According to PBEsol, Ba2FeNbO6 (space group P4/mmm) (-0.75% biaxial strain in the (001) plane) has a lattice constant a of 3.963 Å, a lattice constant c of 8.326 Å, a density of 6.596 g/cm³, a mean distance to the nearest neighbour of 2.132 Å, a shortest distance from O to its first shell of neighbours of 1.968 Å and a longest distance from O to its first shell of neighbours of 2.195 Å.
At the PBE level, ordered In0.5Ga0.5As (space group #156) shows a lattice constant a of 4.211 Å, a lattice constant c of 6.951 Å, a density of 5.203 g/cm³, a mean distance to the nearest neighbour of 2.546 Å and a shortest distance from Ga to another atom of 2.503 Å.
At the r2SCAN level, ordered Mg0.25Cd0.5Zn0.25O (space group #47) shows a lattice constant a of 3.212 Å, a lattice constant b of 4.529 Å, a lattice constant c of 6.412 Å, a density of 6.738 g/cm³ and a mean distance to the nearest neighbour of 2.259 Å.
According to PBE+D3(BJ), Ti2VSnSe8 (space group #164) (ε_biax = -1.2% in the (0001) plane) has a lattice constant a of 3.524 Å, a lattice constant c of 23.61 Å, a density of 5.869 g/cm³, a mean distance to the nearest neighbour of 2.567 Å, a shortest distance from Se to its first shell of neighbours of 2.515 Å and a longest distance from Se to its first shell of neighbours of 2.654 Å.
According to PBE, ordered Y3Sc0.5In0.5N4 (space group #12) (+1.5% [001] uniaxial strain) has a lattice constant a of 22.25 Å, a lattice constant b of 3.413 Å, a lattice constant c of 6.035 Å, a density of 5.865 g/cm³, a mean distance to the nearest neighbour of 2.394 Å and a shortest distance from Y to its first shell of neighbours of 2.377 Å.
At the PBE level, ordered Sn0.5Ge0.5 (space group #216) (-0.5% [111] uniaxial strain) shows a lattice constant a of 6.208 Å, a density of 5.311 g/cm³, a mean distance to the nearest neighbour of 2.685 Å, a shortest distance from Sn to its first shell of neighbours of 2.685 Å, a longest distance from Sn to its first shell of neighbours of 2.689 Å and a mean transverse strain of 0.105 %.
At the r2SCAN level, oldhamite (CaS) (under an applied pressure of 6 GPa) shows a lattice constant a of 5.549 Å, a density of 2.804 g/cm³, a mean distance to the nearest neighbour of 2.775 Å, a shortest distance from Ca to its first shell of neighbours of 2.775 Å, a longest distance from Ca to its first shell of neighbours of 2.775 Å and a change in volume of -7.918 %. In experiments on CaS (oldhamite, Fm-3m) at ambient pressure, the density is 2.58 g/cm³ (298 K). In experiments on CaS (rock salt, Fm-3m) at ambient pressure, a = 5.7 Å.
According to rev-vdW-DF2, AlB3N4 (space group #25) has a lattice constant a of 2.644 Å, a lattice constant b of 6.653 Å, a lattice constant c of 4.713 Å, a density of 2.312 g/cm³ and a mean distance to the nearest neighbour of 1.502 Å.
According to PBEsol, NbMoCo4 (space group F-43m) (+3% uniaxial strain along [111]) has a lattice constant a of 6.614 Å, a density of 9.755 g/cm³, a mean distance to the nearest neighbour of 2.443 Å, a shortest distance from Nb to its first shell of neighbours of 2.704 Å, a longest distance from Nb to its first shell of neighbours of 2.873 Å and a mean transverse strain of -0.769 %.
According to PBE, Cr2Zn9Si3 (space group #164) has a lattice constant a of 5.326 Å and a lattice constant c of 8.493 Å.
According to PBE, BaSnO2 (space group #99) (remark: doubtful) has a lattice constant a of 4.273 Å and a lattice constant c of 4.248 Å.
According to PBEsol, ScGaAlN3 (space group #107) has a lattice constant a of 3.048 Å, a lattice constant c of 12.61 Å, a density of 5.205 g/cm³, a mean distance to the nearest neighbour of 2.030 Å, a shortest distance from Sc to its first shell of neighbours of 2.157 Å and a longest distance from Sc to its first shell of neighbours of 2.191 Å.
According to PBE, SrHfAs6 (space group #8) has a lattice constant a of 9.274 Å, a lattice constant b of 7.776 Å, a lattice constant c of 5.324 Å, a density of 6.516 g/cm³, a mean distance to the nearest neighbour of 2.628 Å and a β of the conventional cell of 108.2 °.
According to PBE, alpha-BiFeO3 (under an applied pressure of 4.5 GPa) has a lattice constant a of 5.579 Å, a lattice constant c of 13.69 Å, a density of 8.445 g/cm³, a mean distance to the nearest neighbour of 2.029 Å, a shortest distance from Fe to its first shell of neighbours of 1.957 Å and a longest distance from Fe to its first shell of neighbours of 2.117 Å. Measurements on BiFeO3 (rhombohedral R3c) at ambient pressure find a density of 8.33 g/cm³ (powder, X-ray density, XRD Rietveld). Measurements on BiFeO3 (rhombohedrally distorted perovskite, R3c) at ambient pressure find a = 3.965 Å (300 K).
At the PBE+D3(BJ) level, NbMoS4 (space group #187) shows a lattice constant a of 3.223 Å, a lattice constant c of 11.96 Å, a density of 4.896 g/cm³, a mean distance to the nearest neighbour of 2.432 Å, a shortest distance from S to its first shell of neighbours of 2.414 Å and a longest distance from S to its first shell of neighbours of 2.449 Å.
According to r2SCAN, PbSnSTe (space group #25) (ε_biax = +1.5% in the (001) plane) has a lattice constant a of 4.376 Å, a lattice constant b of 6.301 Å, a lattice constant c of 4.629 Å, a density of 6.316 g/cm³, a mean distance to the nearest neighbour of 2.948 Å and a shortest distance from Pb to its first shell of neighbours of 3.164 Å.
According to r2SCAN, ordered Sn0.5Si1.5Ge3Pb (space group #157) (ε_biax = -1.6% in the (0001) plane) has a lattice constant a of 7.076 Å, a lattice constant c of 6.941 Å, a density of 5.811 g/cm³, a mean distance to the nearest neighbour of 2.499 Å, a shortest distance from Pb to its first shell of neighbours of 2.627 Å and a longest distance from Pb to its first shell of neighbours of 2.671 Å.
According to PBE+U, LiPtCoF6 (space group Cc) has a lattice constant a of 5.153 Å, a lattice constant b of 9.106 Å, a lattice constant c of 9.137 Å and a β of the conventional cell of 92.30 °.
At the PBE level, CoCu3 (space group #187) shows a lattice constant a of 2.525 Å, a lattice constant c of 8.425 Å, a density of 8.909 g/cm³ and a mean distance to the nearest neighbour of 2.525 Å.
At the PBEsol level, ordered Ge0.7Si0.3 (space group #160) shows a lattice constant a of 3.956 Å, a lattice constant c of 48.40 Å, a density of 4.502 g/cm³, a mean distance to the nearest neighbour of 2.410 Å, a shortest distance from Ge to its first shell of neighbours of 2.395 Å and a longest distance from Ge to its first shell of neighbours of 2.457 Å.
According to PBEsol, NbMoN2 (space group #164) (ε_biax = +2% in the (11-20) plane) has a lattice constant a of 2.901 Å, a lattice constant c of 5.829 Å, a density of 8.627 g/cm³, a mean distance to the nearest neighbour of 2.197 Å, a shortest distance from Mo to its first shell of neighbours of 2.187 Å and a longest distance from Mo to its first shell of neighbours of 2.194 Å.
At the PBEsol level, ordered Mn2Ga0.5Al0.5B2 (space group #65) (ε_biax = +1% in the (010) plane) shows a lattice constant a of 2.910 Å, a lattice constant b of 10.97 Å, a lattice constant c of 5.675 Å, a density of 6.593 g/cm³, a mean distance to the nearest neighbour of 2.002 Å and a shortest distance from Mn to its first shell of neighbours of 2.134 Å.
According to PBE, CrSb2 (space group #43) has a lattice constant a of 12.04 Å, a lattice constant b of 13.83 Å, a lattice constant c of 6.647 Å, a density of 7.093 g/cm³, a mean distance to the nearest neighbour of 2.699 Å and a shortest distance from Sb to its first shell of neighbours of 2.699 Å. Measurements on CrSb2 (loellingite, Pnnm) find a density of 7.24 g/cm³.
At the PBEsol level, SrSc2PbO6 (space group #123) (under an applied pressure of 3 GPa) shows a lattice constant a of 4.055 Å, a lattice constant c of 8.134 Å, a density of 5.968 g/cm³, a mean distance to the nearest neighbour of 2.192 Å, a shortest distance from Pb to its first shell of neighbours of 2.867 Å and a longest distance from Pb to its first shell of neighbours of 2.936 Å.